Zn2SrGeSi (I4mm); HISS; density of states within about 0.2 eV of the Fermi energy: 0.121 states/eV per atom
1T-SiTe2 (P-3m1); r2SCAN+D3(BJ); min. optical phonon freq. at Γ (imag. as negative): 82.99 cm⁻¹
Mn2C (Pnnm); LDA; density of states within about 0.2 eV of the Fermi energy: 0.747 states/eV per atom; spin polarization P close to the Fermi level: -2.68 %; largest local magnetic moment (spin contribution): 2.244 μB
zinc-blende CdTe (F-43m), +3.38% shear strain between [001] and [110]; r²SCAN; min. optical phonon freq. at Γ (imag. as negative): 134.9 cm⁻¹
copper molybdate-III, biaxial ε∥ = -1.5%, (010) plane; r²SCAN (remark: not the ground state; doubtful: two programs disagree under PBEsol); a-axis lattice constant: 4.675 Å [observed: CuMoO4 (P-1): a = 4.737, b = 4.872, c = 5.864 Å (crystal structure determination, on the paper's own axes)]
cesium trifluoride (R-3m); PBEsol (remark: doubtful); directional harmonic mean hole mass ⟨1/mh*⟩⁻¹: 8.273 m0
TaSnGe2 (Pmc2_1); OFR2; density of states within about 0.2 eV of the Fermi energy: 0.486 states/eV per atom
WBaO3 (Pm-3m); MACE-MPA-0 (machine-learned potential); volume per atom: 14 Å³/atom
AgH2N (P-42_1m); LDA; volume per atom: 8 Å³/atom
antiperovskite SnSr3O (Pm-3m), biaxial ε∥ = +2.4%, (001) plane; r2SCAN+SOC; volume per atom: 28 Å³/atom
MoIrZn (P4mm); r²SCAN; a-axis lattice constant: 2.792 Å; unit-cell parameter c: 11.08 Å; density: 13.59 g/cm3; mean nearest-neighbour (NN) spacing: 2.672 Å
calcium iodide (P4_2/mnm); HSE06@PBE; theoretical min. direct gap: 4.586 eV
Ti2Ru3In (P4/mmm); HSE06; theoretical bandgap energy: 0.0 eV
WTi3Zr2C6 (P4/mmm); GAM; theoretical bandgap energy: 0.0 eV
Pt2Mg (P-62m); r²SCAN; E_f: -0.6 eV/atom
AlGa2PO7 (Cm); r²SCAN; effective mass of electrons: 0.40 m0